First-principles data

Formula & Symmetry & Case & experiment & Theory & Energy of formation [eV/atom] \\
\hline
B28C3 & P1, No. 1 & - & - & SCAN & -0.04 \\
Ga3CrTe6 & P21/m & - & - & r²SCAN+rVV10 & -0.35 \\
Sc4MgSi2 & P-1, No. 2 & - & - & DFT-r2SCAN & -0.60 \\
Ge5C2F2 & P1, No. 1 & - & - & r²SCAN+rVV10 & -0.66 \\
NbFe2Rh3 & C2/m, No. 12 & - & - & DFT-r2SCAN & -0.28 \\
YGaO2 & P3m1, No. 156 & - & - & DFT-r2SCAN & -2.79 \\
TaRe2C2 & R-3m, No. 166 & - & - & DFT-r2SCAN & -0.15 \\
MnAl4 & Im-3m & - & MnAl4 (P63/mmc): formation enthalpy = -108.4 kJ/mol & DFT-r2SCAN & -0.01 \\
Ga7Te10 & R32 & - & formation enthalpy = -958 kJ/mol (relying on a tabulated enthalpy of Ga₂Te₃, at 298 K, by the electromotive force method) & r²SCAN+rVV10 & -0.39 \\
ZrTiVO6 & Pmn2_1, No. 31 & - & - & r²SCAN+U & -3.19 \\
AlBN2 & R-3m & - & - & DFT-r2SCAN & -1.14 \\
SmCrCoSi2 & P4/nmm, No. 129 & - & - & DFT-r2SCAN & -0.64 \\
Sr2La2Mn3AlSi4B12 & C2, No. 5 & - & - & DFT-r2SCAN & -0.53 \\
KFe3 & R-3m, No. 166 & - & - & DFT-r2SCAN & 0.80 \\
NiCoO2 & R-3m & - & - & r²SCAN+U & -1.23 \\
SiTe2 & Cmmm & no spin & - & r²SCAN+rVV10 & -0.04 \\
Li4Be3O5 & Imm2 & - & - & DFT-r2SCAN & -2.44 \\
VPO5 (vanadyl phosphate) & P3m1, No. 156 & ISPIN = 1 & VPO5 (phase not stated): formation enthalpy = -2.4556 eV/atom (298 K) & DFT-r2SCAN & -2.11 \\
GeV3OS4 & Pm, No. 6 & - & - & r²SCAN+rVV10 & -1.24 \\
InC & Immm, No. 71 & - & - & r²SCAN+rVV10 & 0.81 \\
YZrAsS5 & P21 & - & - & r²SCAN+rVV10 & -1.41 \\
CoZn2In & Pmmm, No. 47 & - & - & DFT-r2SCAN & 0.20 \\
Pb2CrO5 & C2/m & - & formation enthalpy = -1172 kJ/mol (298.15 K, acid solution calorimetry) & r²SCAN+rVV10 & -1.70 \\
B & Pnnm & - & B (amorphous): formation enthalpy = 0.9 kcal/mol (298 K, relative to crystalline beta boron) & DFT-r2SCAN & 0.03 \\
MnFeXeF8 & P2/m, No. 10 & - & - & r²SCAN+rVV10 & -2.19 \\
Co3TiS5 & C2/m, No. 12 & - & - & r²SCAN+rVV10 & -0.79 \\
Ta7BiP & Pmmn, No. 59 & - & - & r²SCAN+rVV10 & -0.19 \\
CuSi2N3 & Cmc2_1, No. 36 & - & - & DFT-r2SCAN & -0.86 \\
Na2W4O13 & P-1 & - & formation enthalpy = -4157.6 kJ/mol (298 K) & DFT-r2SCAN & -2.29 \\
delafossite-type copper tantalum nitride & - & - & - & B3LYP & -0.68 \\
MnCoGa6 & Cmmm & - & - & DFT-r2SCAN & -0.14 \\
Nb4Mn6ZnAl & P-3m1 & - & - & DFT-r2SCAN & -0.13 \\